Calculated properties

GGA-PBEsol predicts that the Sc2TiSiO7 (010) surface [Cm, monoclinic] (13.0-Å-thick slab) has a mean nearest-neighbour distance of 1.776 angstrom, a height difference between the highest and lowest nuclei in the film of 12.02 angstrom and a shortest interatomic contact of 1.626 angstrom. optB88-vdW gives the Ta2O5 (110) surface [Cmmm, orthorhombic] (11.1-Å-thick slab) a surface energy of 0.9 J m⁻². MACE-MPA-0 (machine-learned potential) gives the Li_i (q = 0) defect in Mg3Zn2O5 [R-3m, rhombohedral] (40-atom cell, μi = μi(pure element)) a formation energy E_f of 1.9 eV. PBE+D3(BJ) gives a neutral Se vacancy in Hf2S3Se [P3m1] (24-atom cell, from the pure elements) a formation energy E_f of 3.7 eV. GGA-PBEsol gives Cd3SSeTe [P3m1, trigonal] a cell parameter a of 4.336 angstrom and a cell parameter along the c axis of 21.34 angstrom. MACE-MPA-0 (machine-learned potential) predicts that Cu2InGaO4 [P-3m1, trigonal] has a softest optical mode frequency at q = 0 (negative if unstable) of 44.71 cm-1. r²SCAN gives a film with its surfaces parallel to the (101) planes of CoSn2 (roughly 8 angstroms thick) a mean density of states in a window of roughly ±0.2 eV centred on EF of 0.628 states/eV per atom. GFN1-xTB (tight binding) gives the Sn_Si (q = 0) defect (site 3 of 4) in SnSi4C5 [R3m, rhombohedral] (supercell size: 30 atoms) a calculated max. energy gap near EF of 2.049 eV and a calculated E_gap (HOMO-LUMO) of 2.049 eV. r²SCAN predicts that the C_N defect (next to 3 Sn and 1 Zn) in ZnSnN2 [R3m, rhombohedral] (1-in-14 replacement) has a cell parameter a of 3.386 angstrom, a cell parameter along the c axis of 16.53 angstrom, a doped-site bond distance d_avg, averaged over the 4 nearest neighbours of 2.091 angstrom and a volumetric strain based on volume per atom of 0.304 %. GGA-PBEsol gives the V2HfSi (110) surface [Fm-3m, cubic] (4.3-Å-thick slab) (remark: doubtful) a surface energy of 1.9 J m⁻². DFT-LDA predicts that hcp Ir [P63/mmc] has a mean density of states in a window of roughly ±0.2 eV centred on EF of 1.211 states/eV per atom. GW (G₀W₀@PBE) gives Ga3AlP2As2 [Pm] a calculated VBM–CBM gap of 1.6 eV. HSE gives the Al2NP (11-20) surface [P3m1, trigonal] (5.2-Å-thick slab) an electron affinity of 3.6 eV. HSE06@PBE predicts that an isolated sheet of BN [P-6m2, hexagonal] (number of layers: 4) has a calculated VBM–CBM gap of 5.6 eV. In the lab, BN (P-6m2) shows an optical gap of 5.83 eV (film, 1 layer, UV-vis absorption). r²SCAN predicts that TiSn2SiO8 [P3m1, trigonal] has an atomic volume of 24 Å^3/atom. GGA-PBE gives the NbMoAs2 (100) surface [Imm2, orthorhombic] (5.0-Å-thick slab) a mean density of states in a window of roughly ±0.2 eV centred on EF of 0.442 states/eV per atom. GGA-PBEsol gives Na2In3Pb3 [Pmmm, orthorhombic] a calculated VBM–CBM gap of 0.0 eV. LDA+SOC gives C15 CaAl2 [Fd-3m, cubic] a mean density of states in a window of roughly ±0.4 eV centred on EF of 0.503 states/eV per atom. PET-OMAD-S+D3(BJ) (machine-learned potential) gives AlGa3P4 [P-43m, cubic] an atomic volume of 20 Å^3/atom. SevenNet-l3i5 (machine-learned potential) gives the Ti2MnCo (110) surface [P4/mmm, tetragonal] (8.3-Å-thick slab) a surface energy of 1.8 J m⁻². GGA-PBE gives a film with its surfaces parallel to the (0001) planes of MgCd3 (t ≈ 10 Å, outermost Mg atoms replaced with Sc) (remark: doubtful) a mean density of states in a window of roughly ±0.2 eV centred on EF of 0.656 states/eV per atom. PET-OMAD-S (machine-learned potential) gives In substituting for Cd (site 2 of 4) in Cd4SeTe3 [Pm] (1 in 16) an energy of substitution of 0.4 eV. r²SCAN predicts that HfWN2 [P-6m2, hexagonal] (remark: doubtful: it includes the strain energy of another functional's geometry) has an E_form of -1.0 eV/atom. r²SCAN gives a film with its surfaces parallel to the (100) planes of HfTiGeSi3 (roughly 9 angstroms thick, using the ordered phase's crystallographic axes, outermost germanium atoms replaced by tin) an E_vac − EF of 4.1 eV.